DFT results

Q: What does PBEsol give for Sn3Pb3Si2 (Pmm2) (at 0.5 GPa)?
A: The V/N is 32.4 Å3/atom.

Task: estimate the LDA result for Ta2Si (I4/mcm) (remark: without LO-TO splitting).
Answer: ω_max(Γ) 441 cm-1

Task: estimate the rev-vdW-DF2 result for sulfur (R-3, No. 148).
Answer: V/N 22.5 Å3/atom
Measurements on it find a volume of 23.56 Å³/atom (183 K, diffraction).

Task: estimate the rVV10 result for NbTaCN (Cm, No. 8).
Answer: DOS at the Fermi level 0.527 states/eV per atom and average band velocity magnitude at EF 3.558 10⁵ m/s

Q: What does PBE give for HfCuN₂ (P3m1, No. 156) (-1.5% uniaxial strain parallel to [0001])?
A: The mean transverse normal strain is 0.352 %.

Task: estimate the r²SCAN result for In₂NSb (P3m1, No. 156).
Answer: V/N 24.0 Å3/atom

Q: What does PBE+D3(BJ) give for TaMo3S8 (Pmm2) (-0.8% uniaxial strain along [001])?
A: The average DOS within approximately ±0.4 eV of the Fermi level is 0.231 states/eV per atom, the E_strain is 0.835 meV atom⁻¹ and the uniaxial tensile stress (negative in compression) is -1.744 GPa.

Task: estimate the PBE+D3(BJ) result for O1-NiO2 (P-3m1) (+1% biaxial strain in the (0001) plane).
Answer: V/N 10.2 Å3/atom

Q: What does PBEsol give for alpha-cristobalite-like carbon dioxide?
A: The second-order elastic constant C33 is 215.4 GPa, the second-order elastic constant C44 is 194.2 GPa, the Poisson's ratio (Voigt–Reuss–Hill average) is 0.112, the polycrystalline P-wave velocity is 9.901 km/s, the isotropic aggregate VS is 6.544 km/s and the Debye temperature derived from elastic moduli is 1086 K.
When CO2 (Pa-3) is measured, the Poisson's ratio is 0.26 (80 K), the longitudinal speed of sound is 2.9 km/s (80 K, sound velocity measurement by Yamashita and Kato) and the transverse speed of sound is 1.65 km/s (80 K, sound velocity measurement by Yamashita and Kato). When CO2 (solid, Pa-3) is measured, the Debye temperature is 140 K (calorimetric, from low-temperature heat capacity).

Q: What does PBEsol give for MoSnS₄ (P-6m2, No. 187) (biaxial ε∥ = +0.75%, (0001) plane) (remark: doubtful: the gap is so narrow that the bands may be crossed or inverted)?
A: The calculated direct band gap is 1.111 eV.

Task: estimate the PBEsol result for Pb₄SeTe₃ (C2/m, No. 12).
Answer: heat of formation -0.40 eV per atom

Q: What does SevenNet-l3i5 (machine-learned potential) give for PbCaHf2O6 (P4/mmm)?
A: The V/N is 14.1 Å3/atom.